Computed values

| crystal | space group | system | observed | functional | remark | calculated Eg [eV] |
|---|---|---|---|---|---|---|
| GaBNAs | P-6m2 | -3% biaxial strain in the (0001) plane | - | LDA | - | 0.22 |
| La₂LuAlO₆ | R-3 | - | - | PBEsol | doubtful: two programs disagree under PBEsol | 4.16 |
| La₂CuO₂ | I4/mmm | using the La₂ZnO₂ cell parameters | - | HSE06 | - | 0.00 |
| AgPO₃ | C2/m | - | - | evGW0@r²SCAN | - | 2.44 |
| AgSn₅ | Cmmm | - | - | r2SCAN | - | 0.00 |
| AgInCl3Br | P1 | - | - | HSE06 | - | 3.82 |
| Cs₂Rb₂BeAsP | R3m | +2.25% (0001) biaxial strain, out-of-plane dimension fixed | - | r²SCAN+D3(BJ)-ATM | - | 1.09 |
| Na2YBiTe3Se | Pm | +1% biaxial strain in the (010) plane | - | HISS | - | 2.31 |
| RbNaZnS₂ | C2/c | - | - | LDA | - | 2.12 |
| Li2TeS | Cm | - | - | B1WC | - | 1.47 |
| Rh₂Ni₃ | I4/mmm | - | - | LDA | - | 0.00 |
| rhombohedral SrUO₄ | - | - | - | HSE06 | - | 3.56 |
| BeHg₂Te₃ | P3m1 | - | - | r2SCAN | - | 0.28 |
| ZrNbSn | I4/mmm | ε_biax = +1% in the (110) plane | - | HSE06 | - | 0.00 |
| ordered In₀.₇₅Ga₀.₂₅P₀.₇₅As₀.₂₅ | Pm | -2.25% (001) biaxial strain, out-of-plane dimension fixed | - | LDA | - | 0.60 |
| gamma-TiAl | - | [001] axis strained uniaxially by -1% | unstrained TiAl (phase not stated): band gap 0 eV (metallic, no gap) | HSE06 | - | 0.00 |
| BaZn2AlSi | Fmm2 | - | - | HSE06 | - | 0.00 |
| α′-Ga₂S₃ | Cc | ε_biax = +2.4% in the (001) plane | unstrained Ga2S3 (Cc): band gap 3.2 eV | HSE06 | - | 2.92 |
| ordered Ga₀.₅Al₁.₅PBi | R3m | ε_biax = -1.5% in the (0001) plane | - | HSE06 | - | 0.00 |
| PdSeO₄ | C2/c | - | - | LDA | - | 1.28 |
| defect chalcopyrite MnGa₂S₄ | - | +3% (001) biaxial strain, out-of-plane dimension fixed | unstrained MnGa2S4 (I-4): band gap 3.47 eV (single crystal, in the basal plane, spectroscopic ellipsometry) | HSE06 | - | 3.09 |
| NiWSe₄ | P2/c | - | - | HSE06 | doubtful: a missing or small moment may come from starting with too little spin, or none | 0.00 |
| V₄PdZn | P4/mmm | using the V₄NiZn cell parameters | - | HSE06 | - | 0.00 |
| AlNbO₄ | Cmmm | [100] axis strained uniaxially by +1.5% | - | PBEsol | - | 1.37 |